{"compound": "spinel cadmium gallate", "space_group": "Fd3̄m", "method": "DFT-LDA", "theoretical band gap [eV]": 1.67, "expt.": "band gap 3.5 eV (powder, diffuse reflectance)"}
{"compound": "Fe₆SmSe₈", "space_group": "R3̄", "method": "GGA-PBE", "lattice constant a [Å]": 9.100, "lattice constant c [Å]": 11.45}
{"compound": "SnSeTe", "system": "sheet", "method": "HSE", "remark": "doubtful: this k-mesh is coarse for a metal", "work function [eV]": 5.47}
{"compound": "HfCdCu₂O₄", "space_group": "C2/m", "system": "biaxial ε∥ = +1%, (001) plane", "method": "GGA-PBE", "energy relative to the unstrained cell [meV/atom]": 1.859, "mean in-plane stress, positive in tension [GPa]": 2.047}
{"compound": "ordered MgHf₀.₅Zr₀.₅O₃", "space_group": "P4/mmm", "method": "MACE-MPA-0 (machine-learned potential)", "formation energy [eV/atom]": -2.66}
{"compound": "NbScP₂Br₂", "space_group": "Pm", "method": "PBE+D3(BJ)", "theoretical smallest direct gap [eV]": 0.869}
{"compound": "Zr2CN", "space_group": "P4/mmm", "system": "+3% biaxial strain in the (100) plane", "method": "GGA-PBEsol", "lowest optical phonon at the zone centre (negative if imaginary) [cm⁻¹]": 197.4}
{"compound": "NbTaTiC₃", "space_group": "P3̄m1", "system": "at 4 gigapascals", "method": "GGA-PBEsol", "volume [Å³/atom]": 10.5}